Computed values

revM06 gives K2InScI6 (R3) a calculated lowest direct band-gap energy E_dir of 4.575 eV.
TASK gives ZnHfO3 (R-3c) a calculated lowest direct band-gap energy E_dir of 5.257 eV.
HISS predicts that FeSi-type RuSi (P213) has a calculated lowest direct band-gap energy E_dir of 1.093 eV. Measurements on it find a band gap of 0.31 eV (activated resistivity).
rVV10 gives C6H16Al2Cl4N2 (P-1) a calculated lowest direct band-gap energy E_dir of 5.467 eV.
DD-r²SCANH predicts that Cd3Be2Se5 (Imm2) has a calculated lowest direct band-gap energy E_dir of 2.497 eV.
DFT-HSE06 predicts that ScZn3AlO6 (R3m) has a calculated lowest direct band-gap energy E_dir of 3.850 eV.
evGW0@r²SCAN gives ordered GaTe0.5Se0.5 (Ima2) ((001) plane strained biaxially by -1.5%) a calculated lowest direct band-gap energy E_dir of 0.622 eV. Experimentally, GaTe0.5Se0.5 (alloy, monoclinic, C2/m) has a band gap of 1.8 eV (nanostructure, photoluminescence).
DFT-HSE06 gives BeHgPbSe4 (I-4) a calculated lowest direct band-gap energy E_dir of 0.865 eV and a direction-averaged hole mass mh (harmonic mean) of 0.221 m0.